Simulation summary

crystal  space group  case  functional  remark  result  experiment
YLu3S4Te2  #5  -  DFT-HSE06  doubtful: it includes the strain energy of another functional's geometry  ΔE_mix vs. Immm Lu2S2Te and Immm Y2S2Te 0.817 meV/atom  -
CsVS3  -  (100)-oriented film, thickness: approx. 10 Å, indexing: ordered cell, substitution: O for outermost S  DFT-PBEsol  -  net spin moment 0.10 Bohr magnetons per atom  -
β-HfMo2O8  -  -  DFT-PBEsol  -  formation enthalpy -2.43 eV/atom  -
SrRu2O6  #162  Cl_O defect, 1-in-18 replacement  PBEsol+SOC  -  total magnetic moment per cell 1.016 μB; maximum local spin moment 0.571 μB; magnitude of the largest atomic orbital magnetic moment 0.010 μB  -
La5YSb6  C2/m  -  DFT-HSE06  doubtful: it includes the strain energy of another functional's geometry  formation enthalpy -1.49 eV/atom  -
Co3PdNi2  #123  (110) slab, 5.3 Å thick layer  PET-OMat-S (machine-learned potential)  -  γ_surf 2.15 J/m²  -
MoMnNi14  #123  Cu_Ni defect (site 1 of 5), 1-in-28 replacement  DFT-PBEsol  -  substitutional energy -0.10 eV  -
TiS3  #11  -  HISS  -  computed largest energy gap near the Fermi level 1.477 eV; computed electronic gap between occupied and empty levels 1.477 eV  band gap 0.9 eV (77 K, photocurrent spectroscopy)
MnPd12Au3  #123  Pd_Au× defect (site 1 of 2), 32-atom supercell  DFT-r2SCAN  -  average outward breathing displacement of the defect's nearest neighbours -0.017 Å; maximum displacement of a host atom from its unrelaxed position 0.026 Å  -
Hf3Pd12Ag  #123  -  GAM  -  density of states within about 0.4 eV of the Fermi energy 0.409 states/eV per atom  -
MnFePd4Al8  P2/m  -  LAK  -  computed energy gap 0.00 eV  -
HfNiAl5  #123  Sc_Hf defect, 1-in-4 replacement  DFT-PBEsol  -  density of states within about 0.4 eV of the Fermi energy 0.366 states/eV per atom  -
TiAgZn6  #123  Sc_Ti defect, 1-in-4 replacement  DFT-HSE06  -  density of states within about 0.4 eV of the Fermi energy 0.289 states/eV per atom  -
W3Si4  I4/mmm  -  DFT-r2SCAN  -  density of states within about 0.2 eV of the Fermi energy 0.169 states/eV per atom  -
InGa2BAs4  #160  -  SevenNet-l3i5 (machine-learned potential)  -  volume 22.5 Å³ per atom  -
Ba2Ag2Sn  #15  (010) slab, 12.6 Å thick layer  DFT-PBEsol  -  electron work function 2.76 eV  -